DFT results

| compound | space group | system | experimental value | method | cell volume per atom [Å3/atom] |
|---|---|---|---|---|---|
| Tl$_{3}$SeO$_{4}$F | I4/mcm | - | - | SevenNet-0 (machine-learned potential) | 19.7 |
| In$_{3}$GaNAs$_{3}$ | R3m | P = 4 GPa | - | r²SCAN | 22.8 |
| Sc4AsS4 | I4/m | - | - | r²SCAN | 20.3 |
| Co$_{2}$AuCu$_{2}$In | P3m1 | P = 8 GPa | - | MACE-MPA-0 (machine-learned potential) | 13.5 |
| ordered Hg$_{0.5}$Zn$_{0.5}$Se$_{0.5}$Te$_{0.5}$ | Cc | - | - | r²SCAN | 28.7 |
| Sr$_{2}$CuFeO$_{3}$S | P4/nmm | - | - | GGA-PBEsol | 14.3 |
| SrMgSi | Pnma | uniaxial strain ε = +2% along [100] | - | r²SCAN | 25.6 |
| ordered Zr$_{2}$In$_{0.5}$Ga$_{0.5}$C | R-3m | - | - | HSE | 17.5 |
| Sb2S2Te | I4/mmm | - | - | SCAN+rVV10 | 25.3 |
| AcLaTl2Te3Se | Pm | - | - | PET-OMat-S (machine-learned potential) | 38.6 |
| LaYSbAs | R3m | - | - | HISS | 29.6 |
| Cs2NaRhF6 | Fm-3m, no. 225 | - | - | GGA-PBEsol | 16.5 |
| ilmenite-type MnGeO$_{3}$ | R-3 | - | MnGeO3 (Pbca): volume 12.07 Å³/atom (diffraction) | r²SCAN | 10.4 |
| TiAl3-type TaPd$_{3}$ | - | P = 5 GPa | TaPd3 (I4/mmm) at ambient pressure: volume 15.01 Å³/atom (diffraction) | EAM (force field) | 15.4 |
| WSSe | Pm | - | - | rev-vdW-DF2 | 19.3 |
| C$_{8}$H$_{12}$ | C2/c | P = 2 GPa | C8H12 (C2/c) at ambient pressure: volume 7.89 Å³/atom (133 K, diffraction) | HSE06+D3(BJ) | 7.2 |